Computed values

Compound  Symmetry  Case  Theory  Remark  Result  measured
Pd$_2$Zn$_5$  Ibam, No. 72  -  r2SCAN  -  atomic volume 14.4 A^3/atom  -
Mg$_3$Mn$_2$Ti$_5$N$_{10}$  P2$_1$/m, No. 11  -  r2SCAN  -  bulk modulus B$_0$ 214 GPa  -
LiSiC  P$\bar{3}$m1, No. 164  -  HSE06 with spin-orbit coupling  -  SOC-induced band gap narrowing (HSE06) 0.00 eV  -
Mn11Pd21  P4/mmm  -  r2SCAN  -  maximum magnetic moment on an individual atom 4.26 μB; saturation magnetic polarisation J$_s$ 0.52 T; modulus of the electron spin polarization P(E$_F$) 16 %; energy of the lowest non-ferromagnetic order relative to the ferromagnetic state -91 meV per magnetic atom  ordered moment 4 μB (for Mn, neutron diffraction)
Rb2InAlS4  C2  -  r2SCAN+rVV10  -  calculated band gap 3.18 eV  -
KTaN$_2$  P4/nmm, No. 129  -  r2SCAN+rVV10  -  modulus of elasticity in shear 40 GPa; Young's modulus E 105 GPa  -
Zn$_2$InAlAs$_2$S$_2$(100) surface  P2$_1$, No. 4  -  r2SCAN  -  valence band maximum below the vacuum level 5.22 eV  -
LiSr$_2$BiSe  P4/nmm, No. 129  V$_{\mathrm{Se}}^{×}$, in the selenium-rich limit  r2SCAN  -  defect formation energy 5.09 eV  -
Ta3WNi2N  I41/amd  -  r2SCAN  -  crystallographic density D$_x$ 15.20 g cm⁻³; energy above the lowest-energy combination of other phases 70 meV/atom; cohesive energy (E$_{coh}$) 7.11 eV per atom; N(E$_F$) 0.23 per eV per atom  -
KWO$_3$F  P$\bar{6}$, No. 174  -  r2SCAN  -  crystallographic density D$_x$ 5.01 g cm⁻³; cohesive energy (E$_{coh}$) 5.61 eV per atom  -
TlCa$_7$YCu$_7$F$_{32}$  P2, No. 3  -  r2SCAN+U  -  atomic volume 13.7 A^3/atom  -
Cu$_3$As (tricopper arsenide)  P6$_3$/mmc, No. 194  -  rev-vdW-DF2  -  enthalpy of formation 0.12 eV per atom  Cu3As (phase not stated): formation enthalpy -2.8 kcal/mol (298 K)
KXe$_{34}$Cl  P$\bar{6}$m2, No. 187  -  rev-vdW-DF2  -  enthalpy of formation -0.18 eV per atom  -
CrMoN$_2$  P6$_3$/mmc, No. 194  V$_{\mathrm{N}}^{×}$, in the nitrogen-rich limit  r2SCAN  -  defect formation energy 1.12 eV  -
RbNb$_2$W$_{13}$Bi$_2$  P4/nmm, No. 129  -  r2SCAN+rVV10  -  enthalpy of formation 0.01 eV per atom  -
Zr$_5$Ge$_4$  P6$_3$/mcm, No. 193  -  LDA  -  bulk modulus B$_0$ 141 GPa  -
CuTi$_3$S$_6$  P$\bar{3}$1m, No. 162  -  r2SCAN  -  enthalpy of formation -1.37 eV per atom  -
La$_4$Y$_{26}$HgN$_{30}$  I4/mmm, No. 139  -  r2SCAN  -  crystallographic density D$_x$ 6.12 g cm⁻³; energy above the lowest-energy combination of other phases 24 meV/atom; cohesive energy (E$_{coh}$) 6.22 eV per atom; N(E$_F$) 0.05 per eV per atom  -
1T-manganese dioxide(0001) surface  -  slab: large  the study of adsorption in HSE06+D4 (starting from r2SCAN's structures)  -  ΔE_H* (HSE06+D4) -0.98 eV  -
K$_2$SbOF$_5$  C2/m, No. 12  -  r2SCAN+rVV10  -  enthalpy of formation -2.68 eV per atom  -
Rb$_2$Ge$_2$Se$_5$  I$\bar{4}$2m, No. 121  -  r2SCAN+rVV10  -  magnetic moment per atom 0.00 μB per atom  -
PdGe (palladium monogermanide)  P4/nmm, No. 129  -  PBEsol  -  atomic volume 15.4 A^3/atom  PdGe (Pnma): volume 15.75 Å³/atom (diffraction)
ZnBe$_3$Se$_4$  I$\bar{4}$2m, No. 121  -  r2SCAN+rVV10  -  closest approach in energy of the next band to the lowest conduction band in the vicinity of the CBM 0.00 eV; electron effective mass in the lightest direction 0.33 m_e; maximum directional electron effective mass 0.82 m_e; magnitude of the exchange splitting of the conduction band edge 0.00 eV; splitting between the lowest and next conduction bands at the conduction band minimum 0.74 eV; minimum VB1–VB2 splitting over states near the VBM 0.00 eV  -
RuIr2Zn9  P63/mmc  (0001) surface  the study of adsorption in HSE06 (starting from r2SCAN's structures)  -  C adsorption energy (HSE06) 4.23 eV; E$_{ads}$ of CH$_3$ (HSE06) 0.91 eV; ΔE$_{ads}$(C) − ΔE$_{ads}$(CH$_3$) (HSE06) 3.32 eV  -
V$_2$Te  Pmmn, No. 59  -  r2SCAN  -  bulk modulus B$_0$ 74 GPa  -
FeAlSi  Fdd2, No. 43  -  r2SCAN  -  crystallographic density D$_x$ 5.10 g cm⁻³; cohesive energy (E$_{coh}$) 4.47 eV per atom; N(E$_F$) 0.195 per eV per atom  -
berlinite (aluminum phosphate)  -  -  HSE06  -  calculated band gap 7.83 eV  AlPO4 (phase not stated): optical gap 8.1 eV
KHf$_2$TiN$_4$  Pm, No. 6  -  PBEsol  -  modulus of elasticity in shear 102 GPa; Young's modulus E 254 GPa  -
Mg$_3$WN$_4$  Pmn2$_1$, No. 31  -  HSE06  -  calculated direct band gap 4.46 eV; calculated E$_{gap}$ with SO coupling 4.45 eV; crystallographic density D$_x$ 5.04 g cm⁻³; energy above the lowest-energy combination of other phases 28 meV/atom  -
MgTiVO4  P4122  -  r2SCAN  -  maximum magnetic moment on an individual atom 1.89 μB; saturation magnetic polarisation J$_s$ 0.00 T; energy of the lowest non-ferromagnetic order relative to the ferromagnetic state -122 meV per magnetic atom  -
Ba$_2$EuZn$_2$  Cmcm, No. 63  -  r2SCAN  -  atomic volume 37.5 A^3/atom  -
Ni$_4$Cu$_{20}$Be$_{22}$PbSn  P4mm, No. 99  -  r2SCAN  the magnetic order is undecided  maximum magnetic moment on an individual atom 0.15 μB; saturation magnetic polarisation J$_s$ 0.01 T; modulus of the electron spin polarization P(E$_F$) 4 %; energy of the lowest non-ferromagnetic order relative to the ferromagnetic state -1 meV per magnetic atom  -